Simulation summary

We ran HSE06 on kesterite-type Cu2MgSnSe4 and found that its computed minimum vertical gap between the valence and conduction bands is 1.00 eV.
Measurements on LiAlSe2 (Pna21) find a band gap of 3.6 eV (powder, optical band gap). We ran HSE06 on LiAlSe2 (space group I-42d, no. 122) and found that its computed minimum vertical gap between the valence and conduction bands is 3.93 eV.
We ran HSE06 on AgHg2GaS4 (space group I-4, no. 82) and found that its computed minimum vertical gap between the valence and conduction bands is 1.11 eV and its computed E_gap with SO coupling is 1.09 eV.
We ran HSE06 on CdAl4O7 (space group C2/c, no. 15) and found that its computed minimum vertical gap between the valence and conduction bands is 4.92 eV, its computed E_gap with SO coupling is 4.92 eV, its ρ is 3.78 g/cm^3 and its E_hull (compound itself excluded from the hull) is -3 meV/atom.
When Mg4HfN4 (space group P-1) is calculated with HSE06, the computed minimum vertical gap between the valence and conduction bands is 2.49 eV and the computed E_gap with SO coupling is 2.34 eV.
When Ba2Sc2O5 (space group Pbam) is calculated with HSE06, the computed minimum vertical gap between the valence and conduction bands is 4.33 eV.
In the lab, Sr5Ta4O15 (P-3m1) shows a band gap of 4.75 eV (powder). We ran HSE06 on Sr5Ta4O15 (space group P-3c1) and found that its computed minimum vertical gap between the valence and conduction bands is 4.96 eV.
When two-layer pseudowollastonite (CaSiO3) (space group C2/c, no. 15) is calculated with HSE06, the computed minimum vertical gap between the valence and conduction bands is 6.61 eV.
We ran r2SCAN+U on Fe3TiO6 (space group P1, no. 1) and found that its computed minimum vertical gap between the valence and conduction bands is 1.44 eV.
When RbAgS3 (space group C2/c, no. 15) is calculated with r2SCAN, the computed minimum vertical gap between the valence and conduction bands is 1.76 eV.
When Sm4PdO7 (space group P-1, no. 2) is calculated with HSE06 (remark: 4f levels left out), the computed minimum vertical gap between the valence and conduction bands is 2.88 eV and the computed E_gap with SO coupling is 2.75 eV.
When Cd3BeTe4 (space group P-43m, no. 215) is calculated with r2SCAN, the computed minimum vertical gap between the valence and conduction bands is 1.68 eV.